Computed values

MACE-MPA-0+D3(BJ) (machine-learned potential) predicts that trigonal GeSSe (P3m1) has a G_Hill of 18.81 GPa, an isotropic Young's modulus in the Voigt–Reuss–Hill (VRH) scheme of 49.35 GPa, a second-order elastic constant C11 of 127.4 GPa, a second-order elastic constant C12 of 53.94 GPa, a second-order elastic constant C13 of 13.73 GPa and a second-order elastic constant C33 of 44.82 GPa.
PET-OMat-S (machine-learned potential) gives orthorhombic HfSiO4 (Cmmm) (-0.75% uniaxial deformation along [001]) (remark: without LO-TO splitting) a highest-frequency Γ mode without LO–TO splitting of 834 cm-1. Experimentally, unstrained HfSiO4 (I41/amd) has a highest zone-centre phonon of 1018 cm⁻¹ (Raman spectroscopy).
GGA-PBEsol predicts that hexagonal gold nickel oxide AuNiO2 (P6_3/mmc) (uniaxial ε_[1-100] = +3%, ε⊥ = 0) (remark: doubtful) has a strain energy of 6.148 meV atom⁻¹.
GGA-PBEsol predicts that Ti2NbTa2C5 (R3m) (-3% uniaxial strain along [1-100], other dimensions held) has a density of states within about 0.2 eV of the Fermi energy of 0.289 states/eV per atom, a strain energy of 18.63 meV atom⁻¹ and a stress along the uniaxial loading direction (positive for tension) of -19.32 GPa.
r²SCAN gives monoclinic CoIrGeSi (P2_1) (-2% uniaxial deformation along [001]) a volume per atom of 12.8 Å³ per atom.
GW (G0W0@PBEsol) gives Al3PAsSb (Imm2) a calculated smallest valence-to-conduction band gap at the same k-point of 1.884 eV.
GGA-PBE gives hexagonal lithium boride LiB (P6_3/mmc) (sheared by +4.5% between the [0001] and [1-100] axes) a calculated band-gap energy of 0.00 eV.
DFT-LDA predicts that wurtzite MgS (P63mc) has an electron effective mass m* of 0.24 m_0.
WC gives tetragonal lead zirconium tantalum oxide Pb2ZrTaO6 (P4/mmm) (biaxial ε∥ = -1.5%, (001) plane) a calculated band-gap energy of 0.00 eV.
HSE06@PBE gives ferroelectric LiNbO3 (R3c) (-1.2% biaxial strain in the (11-20) plane) a calculated smallest valence-to-conduction band gap at the same k-point of 5.460 eV. Experiment gives unstrained LiNbO3 (R3c) a smallest direct gap of 3.8 eV (single crystal, optical absorption).
DFT-LDA predicts that Fe3PtNi3 (R3m) (-1.2% biaxial strain in the (0001) plane) has a calculated band-gap energy of 0.00 eV.
GGA-PBEsol gives monoclinic ZrGeO4 (C2/m) a volume per atom of 12.9 Å³ per atom. Experiment gives ZrGeO4 (I41/a) a volume of 10.41 Å³/atom (diffraction).
PW91 gives monoclinic AlAgSSe (Cc) (biaxial ε∥ = +1.5%, (010) plane) a hole conductivity effective mass (directional harmonic mean) of 0.490 m_0.
DFT-LDA predicts that monoclinic Mn2Ge2Se3Te (Pm) has a total magnetic moment per atom of 1.21 μB/atom.
DFT-LDA gives 1T-TiSe2 (P-3m1) (biaxial ε∥ = +3%, (0001) plane) a volume per atom of 21.0 Å³ per atom. Experiment gives unstrained TiSe2 (P-3m1) a volume of 21.60 Å³/atom (diffraction).
WC predicts that trigonal AlInCO (P3m1) (biaxial ε∥ = +2.4%, (0001) plane) (remark: doubtful: the average over energy may be far from the value at the Fermi level itself, and can even change the other way) has a density of states within about 0.2 eV of the Fermi energy of 0.137 states/eV per atom.
GGA-PBE gives monoclinic manganese zinc telluride MnZnTe2 (Cm) (biaxially strained by +1.5% in the (010) plane, cell otherwise fixed) a total magnetic moment per atom of 0.00 μB/atom.
WC predicts that monoclinic Co-Cu compound Co7Cu (C2/m) has a density of states within about 0.2 eV of the Fermi energy of 1.087 states/eV per atom, a spin polarisation near the Fermi level of -71.93 % and a maximum local spin moment of 1.667 μ_B.
PBE+D3(BJ) predicts that In2S3 (R-3m) has a lowest zone-centre optic mode frequency (negative when imaginary) of -81.13 cm-1.
GGA-PBE gives tetragonal Mn-Co compound Mn3Co (P4/mmm) (biaxial ε∥ = +2%, (001) plane) (remark: doubtful) a strain perpendicular to the (001) plane of -1.639 %.
rSCAN gives tetragonal potassium magnesium antimonide KMgSb (P4/nmm) an electron effective mass m* of 0.29 m_0.
PW91 gives hexagonal gallium aluminum nitride Ga2AlN3 (P6_3mc) an electron effective mass m* of 0.22 m_0.
r²SCAN predicts that tetragonal perovskite SnSrO3 (remark: doubtful) has a volume per atom of 13.3 Å³ per atom. In the lab, SnSrO3 (Pnma) shows a volume of 13.07 Å³/atom (diffraction).
SevenNet-l3i5 (machine-learned potential) predicts that rhombohedral NbHfCSi (R3m) has a volume per atom of 14.9 Å³ per atom.